GaInSb2 at −2% strain by golden rule with model ε(q) on k·p from HSE with spin-orbit coupling, exact exchange interpolated by composition -> log10 of the direct electron Auger coefficient Cn -27.32 cm⁶/s
Sc2Ru (No. 139) by PBE -> heat of formation -0.5 eV atom⁻¹
cubic perovskite SrHfS3 by r2SCAN -> heat of formation -1.9 eV atom⁻¹
Rh(100) surface at 530 K under an incident Rh flux of 0.02 ML/s by PBE -> on-terrace diffusion activation energy Ea 0.912 eV, migration barrier over a descending step 1.21 eV
ordered Mg0.5Zn0.5O (No. 141) by r2SCAN+rVV10 -> calculated Eg (direct) 3.96 eV; vs measured: Mg0.5Zn0.5O (alloy, P63mc): band gap = 4.5 eV (film)
HfO2: monoclinic HfO2 with 1 C and 1 F added, and 3 O removed, in charge state −1, structure 676e54 by r2SCAN -> energy difference ΔE with respect to the starting configuration -0.99 eV
UO2(O2) (No. 139) by r2SCAN+rVV10 -> calculated density 7.40 g/cm^3, signed distance to the hull of all other phases (positive above) 697 meV/atom, cohesive energy 5.39 eV atom⁻¹
RbSnBrCl2 (Pnma) by HSE06 -> calculated Eg (direct) 3.77 eV
Ir2ZnAl (No. 225) by r2SCAN -> heat of formation -0.7 eV atom⁻¹
TiCuHg2 (Fm-3m), no spin by r2SCAN -> heat of formation 0.1 eV atom⁻¹
MgTeO4 (Pnc2) by r2SCAN+rVV10 -> magnetization M 0.0 μB per atom
YbThIr(010) surface (No. 63) by r2SCAN+rVV10 -> surface energy 0.7 J m-2
RbNaRu3As3(001) surface (No. 99) by r2SCAN+rVV10 -> surface energy 0.2 J m-2
ZrAu5Al2 (P4/mmm) by r2SCAN -> calculated density 13.52 g/cm^3, signed distance to the hull of all other phases (positive above) 101 meV/atom, cohesive energy 4.12 eV atom⁻¹, DOS at EF 0.41 per eV per atom
ThCu2Si2(112) surface (No. 139) by r2SCAN+rVV10 -> surface energy 1.7 J m-2
Mg2ZnO3 (I4/mmm) by r2SCAN -> magnetization M 0.0 μB per atom
Rb2PdH6 (No. 225) by r2SCAN -> magnetization M 0.0 μB per atom
Ni3Zn2Ge2 (No. 166) by r2SCAN -> calculated density 8.20 g/cm^3, signed distance to the hull of all other phases (positive above) 36 meV/atom, cohesive energy 3.73 eV atom⁻¹, DOS at EF 0.45 per eV per atom
GaAs containing 10^19.8 Be atoms/cm³, grown at 800 °C and anion richness 0.8 (0 = anion-poor, 1 = anion-rich) by VASP (PBEsol with hybrid band edges) -> log10 p (cm^-3) 19.79, acceptor transition level relative to the VBM 0.0202 eV, thermodynamic supersaturation -0.115 eV
DyRhSn (No. 189) by r2SCAN -> heat of formation -1.0 eV atom⁻¹
AgCuHgI4 (No. 82) by r2SCAN -> calculated Eg 1.1 eV
Li4Re4O7SF16 (No. 6), gap: HSE06, wavelength: 589, thickness: 500 by r2SCAN -> calculated Kane energy EP of the lowest direct interband transition 0.00 eV
NiAl12 (No. 139) by r2SCAN -> magnetization M 0.0 μB per atom
RePt3 (No. 194) by r2SCAN -> calculated density 21.21 g/cm^3, cohesive energy 6.23 eV atom⁻¹, DOS at EF 1.214 per eV per atom